Formula & Symmetry & Functional & V/N [Å³ per atom] & measured \\
\hline
LiCa$_{3}$OsO$_{6}$ & R$\bar{3}$c & r2SCAN meta-GGA & 12.1 & volume 12.17 Å³/atom (290 K, diffraction) \\